{"formula": "trigonal ordered Hg₀.₁₂₅Zn₀.₈₇₅S₀.₇₅Te₀.₂₅", "sg": "P3m1", "xc": "Stillinger-Weber (force field)", "remark": "without LO-TO splitting", "top optical phonon [cm-1]": 446}
{"formula": "SnHfGe2", "sg": "R3m", "xc": "vdW-DF2", "remark": "without LO-TO splitting", "top optical phonon [cm-1]": 195}
{"formula": "tetragonal HfZr₂SiO₈", "sg": "I4̄", "xc": "MACE-MPA-0 (machine-learned potential)", "remark": "without LO-TO splitting", "top optical phonon [cm-1]": 773}
{"formula": "tetragonal ZrSi₃", "sg": "I4/mmm", "case": "constrained to the ZrGa₃ lattice", "xc": "PBE", "remark": "without LO-TO splitting", "top optical phonon [cm-1]": 278}
{"formula": "B1 LaSb", "case": "+1.5% biaxial strain in (001), no Poisson relaxation", "xc": "PBE", "remark": "without LO-TO splitting", "top optical phonon [cm-1]": 119}
{"formula": "trigonal ordered Si₀.₅Ge₀.₅", "sg": "P3̄m1", "xc": "LDA", "remark": "without LO-TO splitting", "top optical phonon [cm-1]": 484, "experiment": "Si0.5Ge0.5 (diamond-type random alloy, Fd-3m): highest zone-centre phonon = 490 cm⁻¹ (film, 300 K, Raman scattering)"}
{"formula": "trigonal LuInGa₂O₆", "sg": "P3̄m1", "xc": "PBEsol", "remark": "without LO-TO splitting", "top optical phonon [cm-1]": 681}
{"formula": "hexagonal Rh", "sg": "P6₃/mmc", "xc": "r2SCAN", "remark": "without LO-TO splitting", "top optical phonon [cm-1]": 245}
{"formula": "defect chalcopyrite ZnAl₂Se₄", "case": "uniaxial strain ε = -3% along [001]", "xc": "LDA", "remark": "without LO-TO splitting", "top optical phonon [cm-1]": 378}
{"formula": "rhombohedral ordered In₀.₅Ga₀.₅S", "sg": "R3m", "xc": "PET-OMat-S+D3(BJ) (machine-learned potential)", "remark": "without LO-TO splitting", "top optical phonon [cm-1]": 319}
{"formula": "tetragonal ordered TiPtGe₀.₅Si₀.₅", "sg": "P4̄m2", "xc": "PW91", "remark": "without LO-TO splitting", "top optical phonon [cm-1]": 330}
{"formula": "A-type Y₂O₃", "case": "(101̄0)-plane biaxial strain: -1%", "xc": "CHGNet 0.3.0 (machine-learned potential)", "remark": "without LO-TO splitting", "top optical phonon [cm-1]": 504, "experiment": "unstrained Y2O3 (Ia-3): highest zone-centre phonon = 592 cm⁻¹ (powder, Raman)"}
{"formula": "FeAsI", "sg": "Pmn21", "xc": "SevenNet-0 (machine-learned potential)", "remark": "without LO-TO splitting", "top optical phonon [cm-1]": 277}
{"formula": "MoSi2-type Hf₂Cu", "case": "(001)-plane biaxial strain: +0.8%", "xc": "r2SCAN", "remark": "without LO-TO splitting", "top optical phonon [cm-1]": 163}
{"formula": "rutile IrO₂", "xc": "PBEsol", "remark": "without LO-TO splitting", "top optical phonon [cm-1]": 758, "experiment": "highest zone-centre phonon = 752 cm⁻¹ (rutile, Raman scattering)"}
{"formula": "orthorhombic Y₃ScAl₂N₆", "sg": "Pmmm", "xc": "PET-MAD-S 1.6 (machine-learned potential)", "remark": "without LO-TO splitting", "top optical phonon [cm-1]": 697}
{"formula": "cubic ordered Al₀.₇₅In₀.₂₅P", "sg": "P4̄3m", "case": "uniaxial strain ε = +1% along [001]", "xc": "PET-OMAD-S (machine-learned potential)", "remark": "without LO-TO splitting", "top optical phonon [cm-1]": 419}
{"formula": "trigonal ordered In₀.₅Ga₀.₅As", "sg": "P3m1", "case": "(112̄0)-plane biaxial strain: +1.5%", "xc": "PET-MAD-S 1.6 (machine-learned potential)", "remark": "without LO-TO splitting", "top optical phonon [cm-1]": 234}
{"formula": "orthorhombic In₃AsSb₂", "sg": "Imm2", "xc": "PBEsol", "remark": "without LO-TO splitting", "top optical phonon [cm-1]": 208}
{"formula": "ZnSiN2", "sg": "R-3m", "xc": "optB88-vdW", "remark": "without LO-TO splitting", "top optical phonon [cm-1]": 701}
{"formula": "GaSb", "xc": "MACE-MPA-0 (machine-learned potential)", "remark": "without LO-TO splitting", "top optical phonon [cm-1]": 199, "experiment": "highest zone-centre phonon = 225.6 cm⁻¹ (zinc blende, Raman scattering)"}
{"formula": "rock-salt LiH", "case": "uniaxial strain ε = -3% along [110]", "xc": "LDA", "remark": "without LO-TO splitting", "top optical phonon [cm-1]": 722, "experiment": "unstrained LiH (Fm-3m): highest zone-centre phonon = 592 cm⁻¹ (zone-centre TO phonon)"}
{"formula": "MgZnO2", "sg": "R-3m", "xc": "PBEsol", "remark": "without LO-TO splitting", "top optical phonon [cm-1]": 535}
{"formula": "orthorhombic ordered In₀.₅Ga₀.₅P", "sg": "Pmn2₁", "case": "-2.25% biaxial strain in (001), no Poisson relaxation", "xc": "PBE", "remark": "without LO-TO splitting", "top optical phonon [cm-1]": 373, "experiment": "unstrained In0.5Ga0.5P (alloy, F-43m): highest zone-centre phonon = 372 cm⁻¹ (infrared transmission)"}